PBE predicts that a (112̄0) slab of FePtNi₂ [No. 187] (film 7.9 angstroms in thickness) has a net magnetization of 1.14 μB per atom.
PBEsol predicts that a (010) slab of Sr₃Fe₂O₅ [No. 71] (film 7.6 angstroms in thickness) has a net magnetization of 0.60 μB per atom.
PBE predicts that a (100) slab of CaMn₂Pb₂ [No. 139] (film 6.8 angstroms in thickness) (remark: not the ground state) has a net magnetization of 1.28 μB per atom.
In the lab, LaFeO3 (orthorhombic perovskite, Pnma) shows a saturation moment per atom of 0.0088 μB (single crystal, in a saturating field, weak ferromagnetic moment of canted antiferromagnet). HSEsol predicts that rhombohedral LaFeO₃ has a net magnetization of 1.00 μB per atom.
PBEsol predicts that a (001)-oriented film of Fe (~8 Å thick, outermost Fe replaced by Co) (remark: doubtful: the cells may be in different spin or electronic states, so their differences needn't come from the stated change) has a net magnetization of 2.19 μB per atom.
r2SCAN gives MnFeCo₂ [No. 123] a net magnetization of 2.26 μB per atom.
PBE gives Co3Cu [Pm-3m] a net magnetization of 1.29 μB per atom.
PBEsol gives the (001) surface of β-FeB [Pnma] (4.0 Å film) a net magnetization of 0.99 μB per atom.
r2SCAN+rVV10 gives the (110) surface of CoRhAl2 [P4/mmm] (10.4 Å film) a net magnetization of 0.12 μB per atom.
PBE gives a (001) slab of fcc Ni (film 10.6 angstroms in thickness) (remark: doubtful) a net magnetization of 0.66 μB per atom.
revPBE predicts that a (111)-oriented film of Fe₃Pt (~11 Å thick, outermost Fe replaced by Ru) has a net magnetization of 1.16 μB per atom.
PBEsol gives a (112̄0) slab of CoCu [No. 187] (film 3.7 angstroms in thickness) a net magnetization of 0.88 μB per atom.
PBE gives CoNi₂Sn₂S₂ [No. 12] a net magnetization of 0.15 μB per atom.
PBEsol predicts that the (110) surface of CoNiSi2 [Pmm2] (6.5 Å film) has a net magnetization of 0.00 μB per atom.
When FeCo (Pm-3m) is measured, the saturation moment per atom is 2.42 μB (magnetization). LDA gives B2 FeCo [No. 221] a net magnetization of 2.30 μB per atom.
PBEsol gives a (001) slab of MoCrSiGe [No. 4] (film 14.5 angstroms in thickness) a net magnetization of 0.33 μB per atom.
rev-vdW-DF2 gives a two-dimensional structure of FeAlO₂Cl₂ [No. 25] (1 ML) (remark: not the ground state; doubtful) a net magnetization of 0.74 μB per atom.
PBE gives a two-dimensional structure of ordered CrCl₁.₅Br₁.₅ a net magnetization of 0.75 μB per atom.
LDA+U gives CrMn2O6 [Cmce] a net magnetization of 0.89 μB per atom.
PBEsol predicts that a (010) slab of Na₂CoRuO₄ [No. 12] (film 7.6 angstroms in thickness) has a net magnetization of 0.55 μB per atom.
r2SCAN predicts that a (100) slab of D022 VPt₃ [No. 139] (film 3.8 angstroms in thickness) has a net magnetization of 0.31 μB per atom.
LDA predicts that a (010) slab of β-Mn₂V₂O₇ (film 4.3 angstroms in thickness) has a net magnetization of 0.91 μB per atom.
WC predicts that Li3GdAg4 [Im-3m] has a net magnetization of 0.90 μB per atom.
LDA predicts that Fe₂PtPd [No. 47] has a net magnetization of 1.61 μB per atom.